Calculated properties

- ordered CdS0.8Te0.2 [R3m, no. 160]: PET-MAD-S 1.6 (machine-learned potential) mean atomic volume 27.1 Å^3/atom
- In [I-43d, no. 220], (001) biaxial strain, ε = -3%: DFT-r2SCAN mean atomic volume 26.2 Å^3/atom; vs lab value: unstrained In (I4/mmm): volume 26.14 Å³/atom (diffraction)